When neutral interstitial K in K2NaCl3 in P-3m1 (biaxially strained by -1.2% in the (0001) plane ({111} in cubic notation), cell of 24 atoms) is calculated with DFT-PBE, the largest displacement magnitude among host-lattice atoms is 2.685 Å.
When N substituting for O (next to 1 Cd and 3 In) in ordered Cd0.5Zn0.5In2O4 in F-43m (x_N = 12.5%) is calculated with revPBE+D3(BJ), the net spin magnetic moment per cell is 1 Bohr magnetons and the maximum spin magnetic moment on a single atom is 0.503 Bohr magnetons.
When a neutral O vacancy defect (next to 3 Sn) in HfSnO4 in P21/m (24-atom supercell) is calculated with DFT (LDA), the average nearest-neighbor outward relaxation at the defect site is -0.029 Å and the largest displacement magnitude among host-lattice atoms is 0.278 Å.
When Cd3F2Br4 in I4/mmm is calculated with HSE06@PBE, the calculated band gap is 2.78 eV.
We ran PET-OMat-S (machine-learned potential) on Ag10NiPdSn4 in Fmm2 and found that its E_f is -0.05 eV atom⁻¹.
When CaMnSi(100) surface in P4/nmm (thickness t = 7.8 Å) is calculated with DFT-PBE, the near-Fermi-level density of states (DOS, window half-width ≈ 0.2 eV) is 0.519 states/eV per atom, the degree of spin polarisation around E_F is 9.37 % and the maximum spin magnetic moment on a single atom is 3.099 Bohr magnetons.
When SnGe2Si21 in Cmm2 is calculated with DFT-PBE, the E_f is 0.13 eV atom⁻¹.
When Ca3Ag3As2P in P-62c is calculated with DFT-PBEsol, the calculated density is 5.726 g/cm^3, the average nearest-neighbour interatomic distance is 2.751 Å, the lattice parameter a is 7.041 Å, the cell length c is 8.439 Å, the mean bond length at the P site for 9-fold coordination is 2.866 Å and the mean bond length at the As site for 9-fold coordination is 2.860 Å.
We ran DFT-PBEsol on ordered RuGe0.5Si0.5(100) surface in P21 (thickness t = 9.5 Å) and found that its workfunction is 4.67 eV.
When a (110) film of InP (about 8 Å thick, with N for the outermost P) is calculated with DFT-PBE, the electron affinity is 4.63 eV.
We ran DFT-PBE on TaWGeSi3 in Amm2 (remark: doubtful: it includes the strain energy of another functional's geometry) and found that its E_f is -0.26 eV atom⁻¹.
When HgZn2SeTe2(11-20) surface in P3m1 (thickness t = 4.3 Å) is calculated with DFT-PBEsol, the surface formation energy is 0.19 J m-2.
When Bi substituting for Sb (5-fold site) in SrCu2Sb2 in P4/nmm (x_Bi = 12.5%) is calculated with DFT-PBEsol, the lattice parameter a is 4.534 Å, the cell length c is 10.73 Å, the avg. dopant–NN distance (5 neighbors) is 2.754 Å and the lattice volume change on a per-atom basis is 1.283 %.
When Sc2Ga4YAlN8 in I-4m2 is calculated with DFT-PBE, the hole conductivity effective mass (directional harmonic mean) is 1.369 mₑ.
When RuCuAl4(101) surface in P4/mmm (thickness t = 6.7 Å) is calculated with DFT-PBEsol, the average nearest-neighbour interatomic distance is 2.436 Å, the film thickness t from the outermost nuclear positions is 4.562 Å and the smallest interatomic separation is 2.406 Å.
When ordered BiSbS1.5Te0.5Se in Pm is calculated with MACE-MPA-0+D3(BJ) (machine-learned potential), the E_f is -0.37 eV atom⁻¹.
We ran DFT-r2SCAN on C16 Zr2Fe and found that its lattice parameter a is 6.224 Å and its cell length c is 5.748 Å. In the lab, Zr2Fe (I4/mcm) shows a = 6.385, c = 5.596 Å (diffraction).
We ran MACE-MPA-0 (machine-learned potential) on a neutral W vacancy defect in TiWAl6 in P4/mmm (32-atom supercell, elemental reference states) and found that its energy of formation is 0.98 eV.
We ran RPBE on BaMnAu2 in P4/mmm and found that its net spin moment is 1.06 Bohr magnetons per atom.
We ran DFT-PBE on Ga2Al3InP4As2 in Cm (remark: doubtful: it includes the strain energy of another functional's geometry) and found that its E_f is -0.44 eV atom⁻¹.
When Cs2LiInCl6 in Fm-3m is calculated with DFT (LDA) (remark: doubtful: it includes the strain energy of another functional's geometry), the E_f is -1.88 eV atom⁻¹.
We ran RPBE on W3MoB8 in P3m1 and found that its near-Fermi-level density of states (DOS, window half-width ≈ 0.4 eV) is 0.288 states/eV per atom.
When HfZr2CN2(010) surface in Immm (thickness t = 9.2 Å) is calculated with DFT-PBE, the average nearest-neighbour interatomic distance is 2.206 Å, the film thickness t from the outermost nuclear positions is 7.001 Å and the smallest interatomic separation is 2.123 Å.
When BaSrRuSnO6 in I-4 is calculated with DFT-r2SCAN, the maximum spin magnetic moment on a single atom is 1.155 Bohr magnetons.